{"formula": "KNa2Mg2Sb4", "sg": "P4/nmm, no. 129", "xc": "r2SCAN", "computed band-gap energy [eV]": 0.00}
{"formula": "Sr2InTaO6", "sg": "I4/m, no. 87", "xc": "HSE06", "computed band-gap energy [eV]": 5.95, "observed": "Sr2InTaO6 (P21/c): band gap 3.84 eV (powder, diffuse reflectance)"}
{"formula": "BaSbS2F", "sg": "P21, no. 4", "xc": "HSE06", "computed band-gap energy [eV]": 2.48}
{"formula": "CaMgAsH", "sg": "P3m1", "xc": "DD-r²SCANH with spin-orbit coupling", "computed band-gap energy [eV]": 2.48}